Computed values

formula	space group	system	experiment	method	remark	result
tetragonal NbRh2Al	No. 123	-	-	PET-OMAD-S (machine-learned potential)	-	Hill shear modulus 97.17 GPa; E_VRH 251.7 GPa; single-crystal elastic constant C11 338.1 GPa; single-crystal elastic constant C12 112.4 GPa; single-crystal elastic constant C13 158.8 GPa; single-crystal elastic constant C33 304.2 GPa
EuAg2Si2	I4/mmm	-	-	PET-OMat-S (machine-learned potential)	without LO-TO splitting	highest optical phonon frequency at Γ 423 1/cm
eta-AuSn4	No. 68	+3% uniaxial strain parallel to [100]	-	r2SCAN	doubtful	energy difference ΔE with respect to the unstrained lattice 3.845 meV/atom
Sn5Te	C2/m	-	-	r2SCAN	-	average Sn-site bond length (10 nearest neighbors) 3.381 angstrom
trigonal MnNi3Ga2	No. 164	biaxial ε_∥ = +0.75%, (0001) plane	-	r2SCAN	-	volume 12.1 Å^3/atom
tetragonal SnSi7	No. 115	biaxial ε_∥ = +1%, (001) plane	-	rVV10	-	calculated electronic band gap 0.30 eV
tetragonal BaZrPb2O6	No. 99	-	-	SevenNet-l3i5 (machine-learned potential)	doubtful: it relaxed to a cell whose proportions differ from the given one's by over 8%	volume 16.7 Å^3/atom
rhombohedral SrAg2PbCl6	No. 148	+1.5% uniaxial strain parallel to [1-100]	-	LDA	-	volume 25.7 Å^3/atom
tetragonal KO8	No. 107	-	-	HISS	-	volume 15.4 Å^3/atom
layered LiCoO2	R-3m	+2.4% uniaxial strain along [1-100]	unstrained LiCoO2 (R-3m): volume = 8.06 Å³/atom (diffraction)	PBEsol+U	-	volume 7.9 Å^3/atom
cubic MgSc3O	No. 221	-	-	PBEsol	-	DOS near E_F (about ±0.2 eV) 0.558 states/eV per atom; Hill shear modulus 66.48 GPa; E_VRH 160.5 GPa; single-crystal elastic constant C11 163.8 GPa; single-crystal elastic constant C12 54.99 GPa; single-crystal elastic constant C44 76.03 GPa
monoclinic K2NiF2Br2	No. 12	-	-	MACE-MPA-0 (machine-learned potential)	-	bulk modulus B_0 20 GPa